Formula, Space group, Case, Theory, Remark, Result, measured
NaAu2, Fd-3m, -1.5% biaxial strain in the (001) plane, DFT-PBE, -, V/N 21 Å³ per atom, unstrained NaAu2 (Fd-3m): volume = 20.16 Å³/atom (diffraction)
GaP, -, +2.4% biaxial strain in the (001) plane, r2SCAN+D3(BJ), without LO-TO splitting, ω_max(Γ) 362 cm^-1, unstrained GaP (F-43m): highest zone-centre phonon = 364.8 cm⁻¹ (far-infrared ellipsometry)
cubic TaCu₃Se₄, "P4̄3m, no. 215", -, DFT-PBEsol, -, G_H 24.46 GPa; isotropic Young's modulus in the Voigt–Reuss–Hill (VRH) scheme 60.71 GPa; second-order elastic constant C11 83.64 GPa; second-order elastic constant C12 16.76 GPa; second-order elastic constant C44 19.81 GPa, -
Ga2AlSb3, C2/m, -1% biaxial strain in the (001) plane, DFT-PBEsol, -, V/N 22 Å³ per atom, -
tetragonal Y₂MgO₄, "I4/mmm, no. 139", at 8 GPa, DFT-PBEsol, -, theoretical band gap 3.0 eV, -
orthorhombic NiPtGe₂, "Pmc2₁, no. 26", -, revPBE, -, D(E) averaged from about 0.2 eV below to about 0.2 eV above E_F 0.277 states/eV per atom, -
orthorhombic NbMo₂ZrN₄, "Cmmm, no. 65", -, DFT (LDA), -, D(E) averaged from about 0.2 eV below to about 0.2 eV above E_F 0.591 states/eV per atom, -
orthorhombic Sb₂Te₃, "Pnma, no. 62", "+2.4% uniaxial strain along [001], other dimensions held", PBE+D3(BJ), -, elastic strain energy 2.997 meV/atom; uniaxial stress (tension positive) 1.248 GPa, -
tetragonal FeGaAg₂Te₄, "I4̄, no. 82", -, DFT (LDA), -, D(E) averaged from about 0.2 eV below to about 0.2 eV above E_F 0.682 states/eV per atom; spin polarization near the Fermi level -13.99 %; largest atomic spin magnetic moment 2.540 μB, -
rhombohedral Ti₈C₅, "R3̄m, no. 166", -, DFT-PBE, -, theoretical band gap 0.0 eV, -
tetragonal LaCeSb₂Te₂, "P4mm, no. 99", -1.5% uniaxial strain along [100], DFT (r2SCAN), -, total magnetic moment per atom 0.1 μB/atom, -
delta′-NbN, -, +2.4% uniaxial strain along [0001], DFT (r2SCAN), -, D(E) averaged from about 0.2 eV below to about 0.2 eV above E_F 0.169 states/eV per atom; mean Fermi velocity ⟨v_F⟩ 4.079 10⁵ m/s; elastic strain energy 10.54 meV/atom; uniaxial stress (tension positive) 14.00 GPa, -
α-Ca, -, -, DFT-PBEsol, -, bulk modulus B_0 18 GPa, "bulk modulus = 17.2 GPa (fcc, 298 K, annealed)"
tetragonal HfZrSr₂O₆, "I4/m, no. 87", -, MACE-MPA-0 (machine-learned potential), -, V/N 14 Å³ per atom, -
InGa3Se4, P3m1, -1% biaxial strain in the (0001) plane, r2SCAN+rVV10, -, V/N 25 Å³ per atom, -
trigonal GeSSe, "P3m1, no. 156", on the lattice of SnSSe, PBE+D3(BJ), -, theoretical band gap 0.0 eV, -